Computed values

According to PBE+D3(BJ), WMo3S8 (Pmm2) (+5.4% shear strain between [100] and [010]) has a lowest optical phonon frequency at Γ (imaginary shown as negative) of 25.57 1/cm, an average ε∞ of 12.52 and an orientationally averaged refractive index in the long-wavelength limit of 3.538.
At the DFT (PBE) level, TiSiO₄ (#216) (-0.75% (001) biaxial strain) shows a lowest optical phonon frequency at Γ (imaginary shown as negative) of -37.38 1/cm, an average ε∞ of 2.598, an orientationally averaged refractive index in the long-wavelength limit of 1.612 and a birefringence (ne − no) of 0.011.
At the DFT (PBE) level, RhAl₃ (#221) shows a lowest optical phonon frequency at Γ (imaginary shown as negative) of 130.3 1/cm.
At the DFT (PBEsol) level, HfVN2 (P-6m2) shows a lowest optical phonon frequency at Γ (imaginary shown as negative) of 190.7 1/cm.
According to SevenNet-0 (machine-learned potential), PNb₂VO₁₀ (#6) has a lowest optical phonon frequency at Γ (imaginary shown as negative) of -296.7 1/cm.
According to DFT (PBE), LiF ((001) in-plane biaxial strain of +1%, no out-of-plane cell relaxation) has a lowest optical phonon frequency at Γ (imaginary shown as negative) of 244.2 1/cm, an average ε∞ of 2.039, an orientationally averaged refractive index in the long-wavelength limit of 1.428 and a birefringence (ne − no) of 0.000. Measurements on unstrained LiF (Fm-3m) find an electronic permittivity of 1.9 (table mostly at 300 K) and a refractive index of 1.394.
At the MACE-MPA-0 (machine-learned potential) level, CoRuAl₂ (#123) (uniaxial strain ε = +3% along [001]) shows a lowest optical phonon frequency at Γ (imaginary shown as negative) of 158.6 1/cm.
According to DFT (PBE), Ba₂ZrTiO₆ (#225) has a lowest optical phonon frequency at Γ (imaginary shown as negative) of 70.76 1/cm and an average ε∞ of 5.656.
At the MACE-MPA-0 (machine-learned potential) level, HfZr₂TiO₈ (#121) (-1% (110) biaxial strain) shows a lowest optical phonon frequency at Γ (imaginary shown as negative) of 73.69 1/cm.
According to PBE+D3(BJ), AlBNP (#187) (-0.8% (0001) biaxial strain) has a lowest optical phonon frequency at Γ (imaginary shown as negative) of 52.51 1/cm.
At the r2SCAN+D3(BJ)-ATM level, wurtzite AlN (P63mc) (+1.2% shear strain between [0001] and [1-100]) shows a lowest optical phonon frequency at Γ (imaginary shown as negative) of 249.4 1/cm and an average ε∞ of 4.191. Experiment gives unstrained AlN (P63mc) an electronic permittivity of 4.6.
According to SevenNet-0 (machine-learned potential), Ge₁₁C (#156) has a lowest optical phonon frequency at Γ (imaginary shown as negative) of 30.30 1/cm.
According to PET-OMat-S (machine-learned potential), Hf2WVO8 (Cmmm) has a lowest optical phonon frequency at Γ (imaginary shown as negative) of 71.79 1/cm.
At the PET-MAD-S 1.6 (machine-learned potential) level, Li3In (I4/mmm) (on the lattice of Li3Al) shows a lowest optical phonon frequency at Γ (imaginary shown as negative) of 190.7 1/cm.
According to MACE-MPA-0 (machine-learned potential), a two-dimensional crystal of AgBiPCl (biaxial in-plane strain ε = +2%) has a lowest optical phonon frequency at Γ (imaginary shown as negative) of -37.06 1/cm.
At the DFT (PBEsol) level, rock-salt LiCl (#225) (+1.5% (110) biaxial strain) shows a lowest optical phonon frequency at Γ (imaginary shown as negative) of 175.5 1/cm, an average ε∞ of 3.052 and an orientationally averaged refractive index in the long-wavelength limit of 1.747. In the lab, unstrained LiCl (Fm-3m) shows an electronic permittivity of 2.7 (table mostly at 300 K). In the lab, unstrained LiCl (NaCl type, Fm-3m) shows a refractive index of 1.662 (at 589 nm, 291 K).
At the MACE-MPA-0 (machine-learned potential) level, Ge2ZrSiO6 (Amm2) shows a lowest optical phonon frequency at Γ (imaginary shown as negative) of -156.5 1/cm.
According to PET-OMat-S (machine-learned potential), MoCuAl10 (R-3) has a lowest optical phonon frequency at Γ (imaginary shown as negative) of 54.43 1/cm.
At the PET-OMat-S (machine-learned potential) level, L12 Pt₃Ag (#221) shows a lowest optical phonon frequency at Γ (imaginary shown as negative) of 109.7 1/cm.
At the r2SCAN meta-GGA level, Li₅NCl₂ (#166) (uniaxial strain ε = -1.5% along [11̄00]) shows a lowest optical phonon frequency at Γ (imaginary shown as negative) of 104.7 1/cm, an average ε∞ of 3.391 and an orientationally averaged refractive index in the long-wavelength limit of 1.842.
At the PBEsol+D3(BJ) level, Se (#152) (-1.5% (0001) biaxial strain) shows a lowest optical phonon frequency at Γ (imaginary shown as negative) of 136.8 1/cm.
At the DFT (PBEsol) level, rhombohedral LaAlO₃ (#167) (+3% (112̄0) biaxial strain) shows a lowest optical phonon frequency at Γ (imaginary shown as negative) of -67.42 1/cm, an average ε∞ of 4.753 and an orientationally averaged refractive index in the long-wavelength limit of 2.180. Experiment gives unstrained LaAlO3 (R-3c) a refractive index of 2 (at 1240 nm, spectroscopic ellipsometry). Experiment gives unstrained LaAlO3 (perovskite, R-3c) an electronic permittivity of 4.51 (single crystal, FTIR reflectivity with factorized TO-LO fit).
At the DFT (PBEsol) level, Ga2AlN3 (P3m1) shows a lowest optical phonon frequency at Γ (imaginary shown as negative) of 121.5 1/cm, an average ε∞ of 5.403, an orientationally averaged refractive index in the long-wavelength limit of 2.324 and a birefringence (ne − no) of -0.006.
At the DFT (PBEsol) level, LaC₂ (#139) (same cell size and shape as YC₂) shows a lowest optical phonon frequency at Γ (imaginary shown as negative) of 372.5 1/cm.